Computed values

PBE predicts that TiZrO4 in I-4m2 (remark: without LO-TO splitting) has a highest Γ-point phonon frequency of 636 cm-1. Experimentally, TiZrO4 (alloy, Pbcn) has a highest zone-centre phonon of 799 cm⁻¹ (Raman spectroscopy).
LDA gives ordered Ga0.5Al0.5Sb in P3m1, No. 156 (+0.5% uniaxial strain along [1-100]) (remark: without LO-TO splitting) a highest Γ-point phonon frequency of 320 cm-1.
PBEsol gives ThB6 in Pm-3m (+1.6% biaxial strain in the (001) plane, other dimensions held) (remark: without LO-TO splitting) a highest Γ-point phonon frequency of 1303 cm-1.
PBE gives beryllium selenide in P4_2/mnm, No. 136 (remark: without LO-TO splitting) a highest Γ-point phonon frequency of 555 cm-1. Measurements on BeSe (F-43m) find a highest zone-centre phonon of 501 cm⁻¹ (film, Raman scattering).